Calculated properties

HISS predicts that CoCu2Al4 in C2/m (+1% biaxial strain in the (001) plane) has an electronic density of states near the Fermi level (within about 0.2 eV) of 0.296 states/eV per atom, a total energy per atom referenced to zero strain of 1.036 meV per atom and a mean in-plane normal stress in the tension-positive convention of 1.282 GPa.
SevenNet-0 (machine-learned potential) gives KIrF₆ in #166 a formation energy per atom of -1.91 eV per atom.
HSE06+D3 predicts that S in C2/c has a volume of 27.1 Å³ per atom. Measurements on it find a volume of 25.31 Å³/atom (163 K, diffraction).
MACE-MPA-0 (machine-learned potential) gives Fe4CoSi2 in R-3m a lowest Γ-point phonon frequency excluding acoustic modes (imaginary reported as negative) of 132.1 cm^-1.